Relaxed structures from a DFT study of interstitial Fe in GaN (P63mc)

They can include metastable forms, forms that only their symmetry keeps from distorting, and reference structures, such as a clean host or a free molecule. Many lattices were held, and may come from another functional.

A supercell with the defect (1 Fe, 36 Ga and 36 N atoms, charge +1, net moment 3 μB), relaxed in r2SCAN:
73
Lattice="9.567 0 0 4.7835 8.2853 0 0 0 10.3854" pbc="T T T"
Ga 6.381 1.853 0.006
Ga 4.795 4.61 0.004
Ga 7.967 4.61 0.004
Ga 6.381 7.358 0.004
Ga 9.562 7.363 0.006
Ga 12.767 7.363 0.006
Fe 1.595 2.762 1.059
N 3.212 1.823 1.992
N 6.375 1.839 1.955
N 9.538 1.824 1.992
N 4.796 4.609 1.957
N 7.954 4.61 1.957
N 11.159 4.631 1.992
N 6.375 7.344 1.957
N 9.563 7.362 1.955
N 12.754 7.362 1.955
Ga 4.799 0.908 2.61
Ga 7.952 0.908 2.61
Ga 6.375 3.679 2.604
Ga 4.78 6.442 2.604
Ga 7.971 6.443 2.604
Ga 11.159 6.463 2.61
Ga 1.592 0.837 2.672
Ga 3.257 3.721 2.672
Ga 9.493 3.721 2.672
N 1.597 0.914 4.594
N 4.789 0.921 4.557
N 7.973 0.921 4.557
N 3.199 3.689 4.594
N 6.381 3.687 4.554
N 9.563 3.689 4.594
N 4.789 6.445 4.554
N 7.973 6.445 4.554
N 11.164 6.449 4.557
Ga 3.199 1.839 5.203
Ga 6.381 1.849 5.187
Ga 9.562 1.839 5.203
Ga 4.8 4.613 5.213
Ga 7.961 4.613 5.213
Ga 11.164 4.614 5.203
Ga 6.38 7.351 5.213
Ga 9.565 7.364 5.187
Ga 12.763 7.364 5.187
N 6.375 1.847 7.135
N 9.557 7.358 7.136
N 12.761 7.358 7.135
N 3.191 1.836 7.158
N 9.56 1.836 7.158
N 4.788 4.604 7.159
N 7.963 4.604 7.159
N 11.159 4.605 7.158
N 6.375 7.354 7.159
Ga 4.797 0.909 7.748
Ga 7.954 0.909 7.748
Ga 11.159 6.46 7.747
Ga 1.592 0.91 7.768
Ga 3.193 3.684 7.769
Ga 6.375 3.68 7.795
Ga 9.558 3.684 7.769
Ga 4.781 6.442 7.795
Ga 7.97 6.442 7.795
N 1.598 0.906 9.734
N 4.843 0.891 9.706
N 7.92 0.891 9.706
N 3.206 3.693 9.735
N 9.556 3.694 9.734
N 11.164 6.512 9.706
N 6.381 3.682 9.751
N 4.785 6.447 9.751
N 7.977 6.447 9.751
Ga 3.302 1.78 10.272
Ga 9.46 1.78 10.272
Ga 11.164 4.734 10.273

A supercell with the defect (1 Fe, 96 Ga and 96 N atoms, charge +1, net moment 3 μB), relaxed in r2SCAN:
193
Lattice="12.756 0 0 6.378 11.047 0 0 0 15.5782" pbc="T T T"
Ga 6.406 1.846 0.001
Ga 9.54 1.846 0.001
Ga 4.799 4.612 0.001
Ga 7.973 4.607 -0.001
Ga 11.148 4.611 0.001
Ga 6.382 7.363 -0.001
Ga 9.564 7.363 -0.001
Ga 12.739 7.387 0.001
Ga 15.963 7.387 0.001
Ga 7.973 10.11 0.001
Ga 11.172 10.101 0.001
Ga 14.351 10.127 -0.002
Ga 17.53 10.101 0.001
Fe 1.595 2.762 1.046
N 3.217 1.823 1.989
N 6.382 1.841 1.955
N 9.561 1.841 1.954
N 12.726 1.823 1.988
N 4.805 4.615 1.957
N 7.972 4.604 1.955
N 11.139 4.615 1.957
N 14.35 4.636 1.989
N 6.379 7.363 1.955
N 9.565 7.363 1.955
N 12.752 7.368 1.955
N 15.948 7.368 1.955
N 7.972 10.1 1.957
N 11.163 10.121 1.955
N 14.35 10.126 1.955
N 17.537 10.121 1.955
Ga 4.809 0.905 2.612
Ga 7.972 0.917 2.603
Ga 11.134 0.904 2.611
Ga 6.391 3.681 2.604
Ga 9.553 3.681 2.604
Ga 7.972 6.443 2.6
Ga 4.789 6.455 2.604
Ga 11.155 6.455 2.604
Ga 14.35 6.474 2.612
Ga 6.37 9.194 2.604
Ga 9.574 9.194 2.604
Ga 12.758 9.207 2.603
Ga 15.942 9.207 2.603
Ga 1.593 0.835 2.669
Ga 3.262 3.724 2.67
Ga 12.682 3.724 2.669
N 1.595 0.913 4.591
N 4.788 0.919 4.56
N 7.973 0.921 4.554
N 11.158 0.919 4.56
N 3.197 3.687 4.592
N 6.379 3.682 4.557
N 9.568 3.682 4.557
N 12.75 3.687 4.591
N 4.784 6.445 4.557
N 7.974 6.445 4.554
N 11.163 6.445 4.557
N 14.351 6.449 4.56
N 6.379 9.206 4.557
N 9.569 9.206 4.557
N 12.757 9.206 4.555
N 15.946 9.206 4.555
Ga 3.198 1.837 5.212
Ga 6.382 1.842 5.202
Ga 9.565 1.842 5.202
Ga 12.748 1.837 5.212
Ga 4.799 4.611 5.218
Ga 7.974 4.605 5.198
Ga 11.148 4.611 5.218
Ga 14.351 4.613 5.212
Ga 6.38 7.364 5.199
Ga 9.567 7.364 5.199
Ga 12.755 7.368 5.202
Ga 15.948 7.368 5.202
Ga 7.973 10.111 5.218
Ga 11.164 10.124 5.202
Ga 14.351 10.127 5.196
Ga 17.539 10.124 5.202
N 14.35 10.126 7.147
N 3.189 1.84 7.161
N 6.377 1.841 7.153
N 9.566 1.841 7.154
N 12.754 1.84 7.161
N 4.786 4.604 7.163
N 7.972 4.603 7.151
N 11.158 4.604 7.163
N 14.35 4.603 7.161
N 6.378 7.364 7.151
N 9.566 7.364 7.151
N 12.755 7.364 7.154
N 15.945 7.364 7.153
N 7.972 10.123 7.163
N 11.16 10.125 7.153
N 17.54 10.125 7.153
Ga 1.594 0.919 7.797
Ga 4.785 0.919 7.794
Ga 7.972 0.918 7.788
Ga 11.159 0.919 7.794
Ga 3.19 3.683 7.796
Ga 6.381 3.682 7.794
Ga 9.563 3.682 7.794
Ga 12.754 3.683 7.797
Ga 4.785 6.447 7.794
Ga 7.972 6.444 7.793
Ga 11.159 6.447 7.794
Ga 14.35 6.446 7.794
Ga 6.376 9.202 7.794
Ga 9.568 9.202 7.794
Ga 12.757 9.206 7.788
Ga 15.943 9.206 7.788
N 4.786 0.92 9.749
N 7.973 0.92 9.741
N 11.16 0.92 9.749
N 6.381 3.685 9.747
N 9.565 3.685 9.746
N 4.787 6.446 9.747
N 7.973 6.445 9.748
N 11.16 6.446 9.747
N 14.351 6.447 9.749
N 6.379 9.204 9.747
N 9.567 9.204 9.747
N 12.758 9.208 9.741
N 15.944 9.208 9.741
N 1.595 0.921 9.753
N 3.19 3.684 9.753
N 12.756 3.684 9.753
Ga 3.192 1.841 10.38
Ga 6.383 1.844 10.376
Ga 9.562 1.844 10.375
Ga 12.754 1.841 10.38
Ga 4.789 4.606 10.38
Ga 7.973 4.606 10.386
Ga 11.158 4.606 10.381
Ga 14.351 4.606 10.38
Ga 6.38 7.365 10.386
Ga 9.566 7.365 10.386
Ga 12.752 7.369 10.375
Ga 15.95 7.369 10.375
Ga 7.973 10.122 10.381
Ga 11.163 10.122 10.375
Ga 14.351 10.127 10.38
Ga 17.539 10.122 10.375
N 3.194 1.837 12.346
N 6.385 1.845 12.331
N 9.557 1.845 12.331
N 12.749 1.837 12.346
N 4.788 4.606 12.338
N 7.972 4.604 12.343
N 11.155 4.606 12.338
N 14.349 4.609 12.346
N 6.378 7.363 12.343
N 9.565 7.363 12.343
N 12.747 7.369 12.331
N 15.952 7.369 12.331
N 7.972 10.12 12.338
N 11.161 10.116 12.331
N 14.349 10.126 12.338
N 17.538 10.116 12.331
Ga 4.805 0.907 12.937
Ga 11.138 0.907 12.936
Ga 14.35 6.47 12.937
Ga 1.593 0.911 12.956
Ga 7.971 0.919 12.973
Ga 3.196 3.687 12.955
Ga 6.38 3.683 12.977
Ga 9.563 3.683 12.977
Ga 12.747 3.686 12.956
Ga 4.785 6.446 12.977
Ga 7.972 6.444 12.98
Ga 11.158 6.446 12.977
Ga 6.376 9.202 12.977
Ga 9.567 9.202 12.977
Ga 12.756 9.206 12.973
Ga 15.943 9.206 12.973
N 1.595 0.903 14.926
N 4.853 0.88 14.9
N 7.973 0.916 14.93
N 11.092 0.88 14.899
N 3.207 3.693 14.926
N 6.382 3.681 14.937
N 9.565 3.681 14.937
N 12.741 3.692 14.926
N 4.784 6.448 14.937
N 7.973 6.445 14.938
N 11.162 6.448 14.937
N 14.351 6.525 14.9
N 6.376 9.205 14.937
N 9.57 9.205 14.937
N 12.761 9.209 14.93
N 15.941 9.209 14.93
Ga 3.311 1.773 15.465
Ga 12.634 1.771 15.465
Ga 14.352 4.743 15.465

A supercell with the defect (1 Fe, 36 Ga and 36 N atoms, charge +1, net moment 3 μB), relaxed in HSE06 with r2SCAN's correction to the forces for the k-mesh:
73
Lattice="9.5511 0 0 4.7755 8.2715 0 0 0 10.3603" pbc="T T T"
Ga 6.37 1.849 0.006
Ga 4.785 4.602 0.005
Ga 7.954 4.602 0.005
Ga 6.37 7.346 0.005
Ga 9.546 7.35 0.006
Ga 12.745 7.351 0.006
Fe 1.593 2.757 1.028
N 3.209 1.819 1.984
N 6.365 1.836 1.952
N 9.521 1.82 1.984
N 4.788 4.601 1.955
N 7.941 4.601 1.954
N 11.139 4.625 1.983
N 6.364 7.332 1.954
N 9.548 7.35 1.951
N 12.732 7.35 1.951
Ga 4.79 0.907 2.604
Ga 7.94 0.907 2.604
Ga 6.365 3.673 2.598
Ga 4.772 6.432 2.598
Ga 7.957 6.432 2.598
Ga 11.14 6.451 2.604
Ga 1.589 0.837 2.662
Ga 3.25 3.714 2.662
Ga 9.48 3.714 2.662
N 4.78 0.92 4.547
N 7.96 0.92 4.547
N 6.37 3.682 4.544
N 4.781 6.434 4.544
N 7.959 6.434 4.544
N 11.146 6.438 4.547
N 1.595 0.913 4.581
N 3.193 3.682 4.581
N 9.547 3.682 4.582
Ga 3.193 1.836 5.19
Ga 6.37 1.846 5.172
Ga 9.547 1.836 5.19
Ga 4.79 4.605 5.2
Ga 7.949 4.605 5.2
Ga 11.145 4.605 5.19
Ga 6.37 7.34 5.2
Ga 9.549 7.352 5.172
Ga 12.742 7.352 5.172
N 3.185 1.833 7.144
N 6.365 1.845 7.118
N 9.545 1.833 7.144
N 4.778 4.596 7.144
N 7.951 4.596 7.144
N 11.14 4.597 7.144
N 6.365 7.343 7.144
N 9.541 7.346 7.118
N 12.74 7.346 7.118
Ga 4.791 0.907 7.725
Ga 7.94 0.907 7.725
Ga 11.141 6.451 7.725
Ga 1.59 0.91 7.753
Ga 3.187 3.678 7.754
Ga 6.365 3.674 7.776
Ga 9.543 3.678 7.753
Ga 4.773 6.431 7.776
Ga 7.957 6.431 7.776
N 1.595 0.91 9.719
N 4.839 0.887 9.681
N 7.903 0.887 9.681
N 3.195 3.684 9.72
N 6.37 3.676 9.729
N 9.544 3.684 9.719
N 4.776 6.437 9.729
N 7.964 6.437 9.729
N 11.146 6.505 9.681
Ga 3.308 1.769 10.248
Ga 9.433 1.771 10.248
Ga 11.144 4.739 10.248

A supercell with the defect (1 Fe, 36 Ga and 36 N atoms, charge +1, net moment 3 μB), relaxed in PBEsol with r2SCAN's correction to the forces for the k-mesh:
73
Lattice="9.5416 0 0 4.7708 8.2633 0 0 0 10.3637" pbc="T T T"
Ga 6.363 1.848 0.005
Ga 4.785 4.6 0.003
Ga 7.948 4.598 0.004
Ga 6.364 7.34 0.004
Ga 9.536 7.343 0.006
Ga 12.732 7.343 0.005
Fe 1.596 2.759 1.102
N 6.356 1.835 1.949
N 9.537 7.342 1.949
N 12.719 7.34 1.949
N 3.2 1.82 1.987
N 9.508 1.816 1.983
N 4.787 4.599 1.951
N 7.932 4.598 1.951
N 11.13 4.614 1.988
N 6.358 7.323 1.951
Ga 4.785 0.905 2.603
Ga 7.927 0.903 2.604
Ga 6.359 3.669 2.599
Ga 4.767 6.426 2.599
Ga 7.95 6.425 2.599
Ga 11.128 6.444 2.603
Ga 1.585 0.831 2.668
Ga 3.256 3.715 2.67
Ga 9.464 3.71 2.668
N 4.775 0.919 4.545
N 7.95 0.918 4.546
N 6.365 3.677 4.543
N 4.776 6.429 4.543
N 7.952 6.428 4.544
N 11.134 6.431 4.545
N 1.592 0.912 4.584
N 3.192 3.68 4.585
N 9.537 3.678 4.584
Ga 3.19 1.834 5.19
Ga 6.363 1.844 5.176
Ga 9.535 1.833 5.191
Ga 4.789 4.602 5.202
Ga 7.94 4.601 5.203
Ga 11.134 4.602 5.191
Ga 6.364 7.332 5.203
Ga 9.54 7.345 5.175
Ga 12.729 7.344 5.176
N 3.181 1.831 7.141
N 6.358 1.842 7.12
N 9.534 1.831 7.141
N 4.777 4.593 7.142
N 7.942 4.592 7.144
N 11.129 4.592 7.141
N 6.359 7.335 7.144
N 9.531 7.338 7.12
N 12.726 7.338 7.12
Ga 4.783 0.907 7.732
Ga 7.933 0.906 7.733
Ga 3.186 3.675 7.748
Ga 11.129 6.442 7.732
Ga 1.586 0.909 7.752
Ga 6.359 3.67 7.78
Ga 9.533 3.672 7.752
Ga 4.768 6.426 7.779
Ga 7.949 6.425 7.779
N 1.591 0.907 9.715
N 4.826 0.89 9.687
N 7.899 0.889 9.686
N 3.204 3.687 9.709
N 6.366 3.673 9.73
N 9.532 3.68 9.715
N 4.773 6.432 9.729
N 7.956 6.43 9.729
N 11.134 6.491 9.687
Ga 3.287 1.784 10.247
Ga 11.138 4.711 10.246
Ga 9.437 1.777 10.259
